Computed values

1. tantalum molybdenum nitride Ta2MoN3 (P-62m): GGA-PBEsol formation enthalpy -1.06 eV/atom
2. Ni5In (Cmmm): GGA-PBEsol formation enthalpy -0.03 eV/atom
3. Pt7Ag5 (P2/m): TM (remark: doubtful: it includes the strain energy of another functional's geometry) formation enthalpy 0.03 eV/atom
4. In4PbGe3Te4 (Pm): rVV10 formation enthalpy -0.13 eV/atom
5. Hf3NiC (Cmcm): GGA-PBEsol formation enthalpy -0.63 eV/atom
6. Zr-Au-Zn compound ZrAuZn2 (F-43m): r²SCAN formation enthalpy -0.37 eV/atom
7. Cs2Mg2Zn6As5P (Fmm2): HSE (remark: doubtful: it includes the strain energy of another functional's geometry) formation enthalpy -0.50 eV/atom
8. Co2Cu5 (Immm): MS0 (remark: doubtful: it includes the strain energy of another functional's geometry) formation enthalpy 0.00 eV/atom
9. Na3Bi (P-3c1): r2SCAN+D3(BJ)-ATM formation enthalpy -0.52 eV/atom [expt.: Na3Bi (P63/mmc): formation enthalpy = -180 kJ/mol, or -0.46 eV/atom (powder, experimental enthalpy quoted from thermochemical tables)]
10. Y-Ir-Au compound Y4Ir3Au (P4/mmm): OFR2 (remark: doubtful: it includes the strain energy of another functional's geometry) formation enthalpy -0.86 eV/atom
11. Sc-Zr-In compound ScZrIn (I4mm): GGA-PBEsol formation enthalpy -0.32 eV/atom
12. Fe-Pt-Au compound FePt3Au2 (C2/m): r²SCAN formation enthalpy -0.08 eV/atom
13. Fe-Co-Ni compound FeCo2Ni2 (R3m): r²SCAN formation enthalpy 0.01 eV/atom
14. Co-Au-In compound CoAuIn3 (P3m1): PET-OMat-S (machine-learned potential) formation enthalpy -0.05 eV/atom
15. Pb6TeSe3Br4 (P1): optPBE-vdW (remark: doubtful: it includes the strain energy of another functional's geometry) formation enthalpy -0.80 eV/atom
16. rubidium manganese chloride RbMnCl3 (P4/mbm): BLYP (remark: not the ground state) formation enthalpy -1.79 eV/atom [expt.: RbMnCl3 (hexagonal, hexagonal BaTiO3 type, P63/mmc): formation enthalpy = -224.7 kcal/mol (298 K, solution calorimetry)]
17. yttrium gold oxide YAuO (P4/nmm): r²SCAN formation enthalpy -2.45 eV/atom
18. W-Ru-Ir-Pt compound W2Ru4IrPt (Amm2): r2SCAN+SOC formation enthalpy -0.24 eV/atom
19. barium gallium selenide Ba2GaSe (Cmcm): vdW-DF-cx (remark: doubtful: it includes the strain energy of another functional's geometry) formation enthalpy -1.33 eV/atom
20. V7W2Mo2 (C2/m): PET-OMAD-S (machine-learned potential) formation enthalpy -0.09 eV/atom
21. Rh2Pt (I4/mmm): MACE-MPA-0 (machine-learned potential) formation enthalpy -0.02 eV/atom
22. Mn-Fe-Ir compound MnFe11Ir4 (Pm-3m): r²SCAN formation enthalpy -0.14 eV/atom
23. tungsten tin sulfide W4SnS10 (Cm): GAM (remark: doubtful: it includes the strain energy of another functional's geometry) formation enthalpy -0.19 eV/atom
24. barium zirconium ruthenium oxide Ba3ZrRu2O9 (P6_3/mmc): SevenNet-l3i5 (machine-learned potential) formation enthalpy -2.27 eV/atom